First-principles data

Mn₄Co₄Si₃Ge (Pm) | DFT-PBE | unit-cell parameter a: 5.759 angstrom | b-axis lattice constant: 3.677 angstrom | c: 6.913 angstrom | lattice parameter β (conventional cell): 90.40 degrees
PtPdSi (I4̄m2) | DFT-PBEsol | unit-cell parameter a: 4.034 angstrom | c: 5.588 angstrom | volumetric mass density: 12.03 g/cm3 | average nearest-neighbor distance: 2.454 angstrom
MgLa6Al (P4/mmm) | DFT-PBEsol | unit-cell parameter a: 4.951 angstrom | c: 9.898 angstrom | volumetric mass density: 6.054 g/cm3 | average nearest-neighbor distance: 3.455 angstrom | distance from magnesium to the closest atom in its first coordination shell: 3.501 angstrom | first-shell Mg bond distance (max.): 3.562 angstrom
Sn₂SbS₂I₃ (Cmcm) | rev-vdW-DF2 | unit-cell parameter a: 4.280 angstrom | b-axis lattice constant: 14.07 angstrom | c: 16.03 angstrom | volumetric mass density: 5.533 g/cm3 | average nearest-neighbor distance: 2.907 angstrom | distance from sulfur to the closest atom in its first coordination shell: 2.632 angstrom; vs measured: a = 4.275 Å (single crystal, single-crystal X-ray diffraction, on the paper's own axes), density 5.44 g/cm³ (orthorhombic, calculated from X-ray cell)
Ru₂Ni₅Ge₂Si₂ (P3m1) | DFT-PBEsol | unit-cell parameter a: 3.965 angstrom | c: 10.10 angstrom | volumetric mass density: 8.416 g/cm3 | average nearest-neighbor distance: 2.342 angstrom
ordered Hf₀.₅Zr₀.₅N (P6̄m2), ε_biax = +3% in the (0001) plane | DFT-PBE | unit-cell parameter a: 3.268 angstrom | c: 16.23 angstrom | volumetric mass density: 9.880 g/cm3 | average nearest-neighbor distance: 2.315 angstrom | distance from zirconium to the closest atom in its first coordination shell: 2.322 angstrom | first-shell Zr bond distance (max.): 2.338 angstrom
cristobalite-type AlPO₄ (I4̄) | DFT-PBE | unit-cell parameter a: 5.095 angstrom | c: 7.457 angstrom | volumetric mass density: 2.092 g/cm3 | average nearest-neighbor distance: 1.573 angstrom | shortest interatomic distance involving Al: 1.751 angstrom; vs measured: AlPO4 (phase not stated): density 2.6 g/cm³ (298 K)
MnFePtNi (Pmmm), +2.4% strain applied along the [100] axis | DFT-PBE | unit-cell parameter a: 3.747 angstrom | b-axis lattice constant: 3.731 angstrom | c: 3.761 angstrom | volumetric mass density: 11.52 g/cm3 | average nearest-neighbor distance: 2.644 angstrom | distance from manganese to the closest atom in its first coordination shell: 2.644 angstrom
SbO₂F (P4₂/mmc) | DFT-PBEsol | unit-cell parameter a: 3.946 angstrom | c: 7.624 angstrom | volumetric mass density: 4.832 g/cm3 | average nearest-neighbor distance: 1.940 angstrom
Mg₂Co₃Cu₃C₂ (P4̄m2), under an applied pressure of 5 GPa | DFT-r2SCAN | unit-cell parameter a: 3.795 angstrom | c: 7.538 angstrom | volumetric mass density: 6.731 g/cm3 | average nearest-neighbor distance: 2.036 angstrom | distance from magnesium to the closest atom in its first coordination shell: 2.600 angstrom | first-shell Mg bond distance (max.): 2.751 angstrom
MnPtNiIn (F4̄3m) | DFT-PBEsol | unit-cell parameter a: 6.175 angstrom | volumetric mass density: 11.95 g/cm3 | average nearest-neighbor distance: 2.674 angstrom
MgMn₆Sn₆ (P6/mmm), ε_biax = -1% in the (0001) plane | DFT-PBEsol | unit-cell parameter a: 5.309 angstrom | c: 8.837 angstrom | volumetric mass density: 8.208 g/cm3 | average nearest-neighbor distance: 2.692 angstrom | distance from manganese to the closest atom in its first coordination shell: 2.654 angstrom | first-shell Mn bond distance (max.): 2.732 angstrom; vs measured: unstrained MgMn6Sn6 (P6/mmm): a = 5.524, c = 9.037 Å (single crystal, XRD)
ordered Si₀.₂₅Ge₀.₇₅O₂ (Immm), ε_biax = -2% in the (001) plane | DFT-PBE | unit-cell parameter a: 5.596 angstrom | b-axis lattice constant: 6.119 angstrom | c: 6.304 angstrom | volumetric mass density: 5.754 g/cm3 | average nearest-neighbor distance: 1.819 angstrom | distance from oxygen to the closest atom in its first coordination shell: 1.786 angstrom
BiSbSeTe2 (R3m), +1.5% biaxial strain in the (0001) plane | PBE+D3(BJ) | unit-cell parameter a: 4.306 angstrom | c: 29.03 angstrom | volumetric mass density: 7.107 g/cm3 | average nearest-neighbor distance: 3.031 angstrom | distance from bismuth to the closest atom in its first coordination shell: 3.057 angstrom | first-shell Bi bond distance (max.): 3.081 angstrom
zeta′-Au₅Sn, -4.5% strain applied along the [11̄00] axis | DFT-PBE | unit-cell parameter a: 5.042 angstrom | c: 14.81 angstrom | volumetric mass density: 16.29 g/cm3 | average nearest-neighbor distance: 2.847 angstrom | distance from tin to the closest atom in its first coordination shell: 2.853 angstrom | first-shell Sn bond distance (max.): 3.054 angstrom; vs measured: unstrained Au5Sn (ζ', hcp, R32): density 17.08 g/cm³; unstrained Au5Sn (R32): a = 5.092, c = 14.333 Å (diffraction)
AlB5N6 (Amm2), at 1 GPa | rev-vdW-DF2 | unit-cell parameter a: 6.260 angstrom | b-axis lattice constant: 2.592 angstrom | c: 13.76 angstrom | volumetric mass density: 2.455 g/cm3 | average nearest-neighbor distance: 1.476 angstrom
cubic spinel CdIn₂O₄ | DFT-PBE | unit-cell parameter a: 9.332 angstrom | volumetric mass density: 6.638 g/cm3 | average nearest-neighbor distance: 2.219 angstrom | distance from indium to the closest atom in its first coordination shell: 2.217 angstrom | first-shell In bond distance (max.): 2.217 angstrom; vs measured: a = 9.167 Å (spinel), density 6.92 g/cm³ (spinel, powder)
TaVO₅ (Pm), under an applied pressure of 9 GPa | DFT (LDA) | unit-cell parameter a: 3.647 angstrom | b-axis lattice constant: 3.510 angstrom | c: 5.958 angstrom | volumetric mass density: 6.794 g/cm3 | average nearest-neighbor distance: 1.809 angstrom | distance from oxygen to the closest atom in its first coordination shell: 1.683 angstrom
Li₃SbTe₄ (Pm3̄m) | DFT-PBEsol | unit-cell parameter a: 5.885 angstrom | volumetric mass density: 5.320 g/cm3 | average nearest-neighbor distance: 2.942 angstrom
TaV₂CN₂ (Amm2), ε_biax = -1.6% in the (001) plane | DFT-r2SCAN | unit-cell parameter a: 2.684 angstrom | b-axis lattice constant: 8.413 angstrom | c: 4.963 angstrom | volumetric mass density: 9.566 g/cm3 | average nearest-neighbor distance: 2.098 angstrom | distance from tantalum to the closest atom in its first coordination shell: 2.149 angstrom
PdNi₃Si₄ (Pm), ε_biax = +1.5% in the (100) plane | DFT-PBE | unit-cell parameter a: 5.250 angstrom | b-axis lattice constant: 3.422 angstrom | c: 5.875 angstrom | volumetric mass density: 6.212 g/cm3 | average nearest-neighbor distance: 2.333 angstrom | distance from silicon to the closest atom in its first coordination shell: 2.266 angstrom
CoNiSi2 (Pmc21), +1.5% biaxial strain in the (010) plane | DFT-PBE | unit-cell parameter a: 3.174 angstrom | b-axis lattice constant: 5.754 angstrom | c: 5.325 angstrom | volumetric mass density: 5.934 g/cm3 | average nearest-neighbor distance: 2.289 angstrom | distance from silicon to the closest atom in its first coordination shell: 2.275 angstrom
alpha-PbO (P4/nmm), ε_biax = +1.5% in the (001) plane | rev-vdW-DF2 | unit-cell parameter a: 4.093 angstrom | c: 4.917 angstrom | volumetric mass density: 8.999 g/cm3 | average nearest-neighbor distance: 2.355 angstrom | distance from lead to the closest atom in its first coordination shell: 2.355 angstrom | first-shell Pb bond distance (max.): 2.355 angstrom; vs measured: unstrained PbO (red, tetragonal, P4/nmm): density 9.28 g/cm³ (293 K); unstrained PbO (α, tetragonal, P4/nmm): a = 3.97, c = 5.02 Å
ordered ZnS₀.₅Se₀.₅ (P3m1) | DFT-r2SCAN | unit-cell parameter a: 3.905 angstrom | c: 25.58 angstrom | volumetric mass density: 4.754 g/cm3 | average nearest-neighbor distance: 2.367 angstrom | distance from zinc to the closest atom in its first coordination shell: 2.328 angstrom | first-shell Zn bond distance (max.): 2.461 angstrom
Zr₃Al₃C₅ (P6₃/mmc), -1% strain applied along the [11̄00] axis | DFT-PBE | unit-cell parameter a: 3.333 angstrom | c: 27.75 angstrom | volumetric mass density: 5.127 g/cm3 | average nearest-neighbor distance: 2.142 angstrom | distance from carbon to the closest atom in its first coordination shell: 1.929 angstrom | first-shell C bond distance (max.): 2.381 angstrom; vs measured: unstrained Zr3Al3C5 (P63/mmc): a = 3.347, c = 27.642 Å (powder, X-ray diffraction), density 5.02 g/cm³ (ceramic)
rock-salt GeC (Fm-3m) | DFT-PBE | unit-cell parameter a: 4.392 angstrom | volumetric mass density: 6.635 g/cm3 | average nearest-neighbor distance: 2.196 angstrom
CdCl2-type NiCl₂ | PBE+D3(BJ) | unit-cell parameter a: 3.449 angstrom | c: 17.08 angstrom | volumetric mass density: 3.670 g/cm3 | average nearest-neighbor distance: 2.383 angstrom | distance from chlorine to the closest atom in its first coordination shell: 2.383 angstrom | first-shell Cl bond distance (max.): 2.383 angstrom; vs measured: a = 3.48 Å, density 3.55 g/cm³
MgZn₂O₃ (P3m1) | DFT-PBE | unit-cell parameter a: 3.268 angstrom | c: 7.965 angstrom | volumetric mass density: 4.578 g/cm3 | average nearest-neighbor distance: 1.993 angstrom
Sr₂ZrTiS₆ (P3̄m1) | DFT-PBE | unit-cell parameter a: 6.708 angstrom | c: 6.101 angstrom | volumetric mass density: 3.539 g/cm3 | average nearest-neighbor distance: 2.599 angstrom
HfCo₅NiGe₆ (Cmm2), +0.75% strain applied along the [100] axis | DFT-PBEsol | unit-cell parameter a: 5.041 angstrom | b-axis lattice constant: 8.591 angstrom | c: 7.691 angstrom | volumetric mass density: 9.648 g/cm3 | average nearest-neighbor distance: 2.424 angstrom | distance from germanium to the closest atom in its first coordination shell: 2.390 angstrom
galena (PbS) (Fm-3m), +1.2% uniaxial strain along [111] | DFT-PBE | unit-cell parameter a: 6.016 angstrom | volumetric mass density: 7.300 g/cm3 | average nearest-neighbor distance: 3.008 angstrom | distance from sulfur to the closest atom in its first coordination shell: 3.008 angstrom | first-shell S bond distance (max.): 3.008 angstrom | average transverse strain: -0.392 %; vs measured: unstrained PbS (cubic, Fm-3m): a = 5.936 Å (299 K), density 7500 kg/m³ (299 K)
Ta2WCo9 (R3m) | DFT-PBEsol | unit-cell parameter a: 5.069 angstrom | c: 18.42 angstrom | volumetric mass density: 13.08 g/cm3 | average nearest-neighbor distance: 2.451 angstrom